Calculated properties

Within LDA+SOC, tetragonal Cd2GeSiAs4 (I-4, #82) is found to have a calculated bandgap energy of 0.0 eV. orthorhombic Cd2Zn2S3Se (Cmm2, #35) (under uniaxial strain of +2.4% in the [010] direction) was studied in PBEsol, where its calculated bandgap energy equals 1.1 eV. Within PBE0, tetragonal Ba3MgN2O (P4/mmm, #123) is found to have a calculated bandgap energy of 1.5 eV. cubic LiScAuTl (F-43m, #216) was studied in GW (G0W0@r2SCAN), where its calculated bandgap energy equals 0.3 eV. Within AM05, hexagonal LaAuSi (P6_3mc, #186) is found to have a calculated bandgap energy of 0.0 eV. tetragonal FeRh3Ga2 (P4/mmm, #123) was studied in HSE06, where its calculated bandgap energy equals 0.0 eV. tetragonal VAg (P4/nmm, #129) (lattice fixed to that of TiAg) was studied in HISS, where its calculated bandgap energy equals 0.0 eV. Within M08-HX, tetragonal In4P2AsSb (P-42m, #111) is found to have a calculated bandgap energy of 2.5 eV. monoclinic BiSbSeTe2 (P2/m, #10) was studied in HSE06+D3(BJ), where its calculated bandgap energy equals 0.5 eV. Within DD-RSH-CAM, orthorhombic AlVO4 (Cmcm, #63) is found to have a calculated bandgap energy of 6.6 eV. Within HSE06, tetragonal Ba2SrCa7Mg2 (I4mm, #107) is found to have a calculated bandgap energy of 0.0 eV. rhombohedral Pb4ZnS3Se2 (R3m, #160) (lattice fixed to that of Pb4CdS3Se2) was studied in PBEsol, where its calculated bandgap energy equals 0.4 eV. Measurements on CdAl2Se4 (I-4) find a band gap of 3.07 eV (single crystal, 85 K, transmittance and reflectance). defect chalcopyrite CdAl2Se4 was studied in SOGGA, where its calculated bandgap energy equals 2.0 eV. Within HISS, cubic RuPdSi2 (Fm-3m, #225) is found to have a calculated bandgap energy of 0.0 eV. Within PBEsol, tetragonal AuCuAl2Se4 (I-4, #82) (applied [100]–[001] shear of +2.25%) is found to have a calculated bandgap energy of 0.5 eV. Within DD-RSH-CAM, Au3VTe4 (P-43m) (remark: doubtful: differences from other cells or methods may come from unequal k-meshes, smearings or other settings) is found to have a calculated bandgap energy of 0.9 eV.